Calculated properties

Compound & Symmetry & System & Method & Remark & Result & experiment \\
\hline
In3Al2NAs4 & R3m & - & PBE+D4 & - & calculated electronic band gap 0.00 eV & - \\
SnSi$_5$ & #156 & neutral V$_\text{Sn}$ defect, supercell of 24 atoms & PBEsol & - & average outward relaxation of the first-neighbor shell around the defect -0.625 angstrom; largest displacement of a host atom 0.750 angstrom & - \\
HfZrGe$_2$O$_8$ & #119 & - & SevenNet-0 (machine-learned potential) & - & cell volume per atom 12.0 A^3/atom & - \\
SnSSe & P63mc & sheet, 4 layers & PBEsol+D3 & - & calculated minimum direct band gap 0.890 eV & - \\
rhombohedral tetraaluminium tricarbide & #166 & - & PBEsol & - & ΔH$_f$ -0.10 eV atom⁻¹ & formation enthalpy -207.28 kJ/mol (298 K) \\
MoGeSi & #107 & (110) surface, 4.6 Å thin film & PBE & - & work function φ 4.27 eV & - \\
VTaC2 & R-3m & Ti substituting for Ta, 1 in 7 & MACE-MPA-0 (machine-learned potential) & - & substitution energy E$_{sub}$ -0.92 eV & - \\
ordered W$_{0.5}$Mo$_{0.5}$Pt & #25 & - & rVV10 & - & D(E) averaged from about 0.4 eV below to about 0.4 eV above E$_F$ 0.644 states/eV per atom & - \\
W2Mo2S7Te & P3m1 & Cl substituting for S (site 5 of 7), 1 in 21 & rVV10 & doubtful & substitution energy E$_{sub}$ 1.36 eV & - \\
α-cristobalite SiO2 & P43212 & - & HSE06@PBE & - & calculated minimum direct band gap 7.433 eV & SiO2 (P42/mnm): optical gap 8.75 eV (single crystal, 290 K, optical absorption threshold) \\
YLuSi$_2$O$_7$ & #5 & - & PBE & - & hole effective mass (harmonic mean over directions) 2.646 m₀; ΔE$_{mix}$ vs. C2/m Lu$_2$Si$_2$O$_7$ and C2/m Y$_2$Si$_2$O$_7$ -0.309 meV/atom & - \\
LaScNb$_2$O$_8$ & #82 & neutral V$_\text{O}$ defect (site 2 of 2), vs. pure elements, 24 atoms/cell & MACE-MPA-0+D3(BJ) (machine-learned potential) & - & E$_{form}$ 5.14 eV & - \\
GaB$_2$N$_2$As & #8 & (010) surface, 9.1 Å thin film & PBE & doubtful: the cells may differ in a second way, such as a distortion that only some of them made, so their differences needn't come from the stated change & calculated electronic band gap 1.19 eV & - \\
ordered Sc$_{0.25}$Al$_{0.75}$N & #221 & - & HSE06 & - & calculated electronic band gap 3.43 eV & - \\
CdZnNBr & R3m & - & PBE & - & calculated electronic band gap 0.00 eV & - \\
MoSTe & #164 & 2D form, layer number N = 1 & PBE+D3(BJ) & - & calculated minimum direct band gap 1.519 eV & - \\
2H-aluminum monophosphide & - & (10$\bar{1}$0) surface, 16.7 Å thin film & HSE06@PBE & - & calculated minimum direct band gap 2.711 eV & bulk AlP (phase not stated): smallest direct gap 3.62 eV (77 K) \\
ordered In$_{0.5}$Ga$_{0.5}$S & #187 & neutral Ga$_\text{In}$ defect, supercell of 32 atoms & PBE+D3(BJ) & - & average outward relaxation of the first-neighbor shell around the defect -0.134 angstrom; largest displacement of a host atom 0.189 angstrom & - \\
ordered Hf$_{0.5}$Zr$_{0.5}$O$_2$ & #88 & - & RPBE & - & calculated minimum direct band gap 4.327 eV & - \\
Mg$_2$TiSn$_3$O$_{10}$ & #8 & - & rigid-ion Morse (force field) & - & Hill shear modulus 72.32 GPa; E$_{VRH}$ 187.4 GPa; frequency of the highest optical mode at Γ in the computed cell 837.9 cm^-1; ΔE$_{mix}$ vs. Cmcm MgTi$_2$O$_5$ and Cmcm MgSn$_2$O$_5$ 8.713 meV/atom; Poisson's ratio (Voigt–Reuss–Hill average) 0.296; polycrystalline longitudinal sound velocity 7.043 km/s & - \\
GeSb$_2$Te$_4$ (GST-124) & - & neutral V$_\text{Ge}$ defect in a sheet, vs. pure elements, 28 atoms/cell & PET-OMat-S (machine-learned potential) & - & E$_{form}$ 1.14 eV & - \\
dhcp Pd & P63/mmc & (10-10) surface, 7.1 Å film & RPBE & - & work function φ 5.03 eV & Pd (Fm-3m): work function 5.22 eV (polycrystal, photoelectric effect) \\
Cd$_3$SeS$_2$ & #44 & - & PET-OMat-S (machine-learned potential) & - & ΔH$_f$ -0.64 eV atom⁻¹ & - \\
WC-type CrC & P-6m2 & (11-20) surface, 8.0 Å film & PBEsol & doubtful & D(E) averaged from about 0.2 eV below to about 0.2 eV above E$_F$ 0.652 states/eV per atom & - \\